Calculated properties

## Cd1 Ge6 Te7 (R3m, #160)
HSE06 hybrid DFT results
calculated direct gap E_g^dir: 0.96 eV

## LiTaO3 (R-3c)
r²SCANh results
atomic volume: 10.5 Å^3/atom
experiment: LiTaO3 (R3c): volume 10.57 Å³/atom (293 K, diffraction)

## Al1 Ir2 Sb3 Te2 (Pc, #7)
r2SCAN meta-GGA results
D_calc: 8.63 g cm⁻³
formation energy ΔE_cp relative to the most competing phases: 89 meV per atom
cohesive energy of the solid: 4.18 eV per atom

## Ba2 K1 O12 Sr1 Ta2 Ti2 (R-3m, #166)
r2SCAN meta-GGA results
D_calc: 6.78 g cm⁻³
formation energy ΔE_cp relative to the most competing phases: 3 meV per atom
cohesive energy of the solid: 6.57 eV per atom
N(E_F): 0.12 per eV per atom

## In1 Sb1 Se2 Te1 (R3m, #160), temperature: 900, bands: hse06, carriers: holes, doping: 19
phonons at Γ and the response to a field (r²SCAN) results
ε_s (AMSET input): 54.8
effective phonon energy for polar optical scattering: 19 meV

## Ba6 Mn5 O15 (R32, #155), temperature: 300
Boltzmann equation in r²SCAN+U results
average phonon linewidth-to-frequency ratio at 300 K from the Boltzmann transport equation with r2SCAN+U: 2.60 %
off-diagonal share of the phonon thermal conductivity at 300 K in an r2SCAN+U BTE calculation: 16.00 %

## (12-31)-oriented P2 Ru3 S1 Ti3 surface (P-6, #174)
r²SCAN+rVV10 results
surface energy γ: 2.06 J m-2

## Hf1 O4 Te1 (Pca2_1, #29)
r2SCAN meta-GGA results
electronic contribution to the dielectric constant: 4.86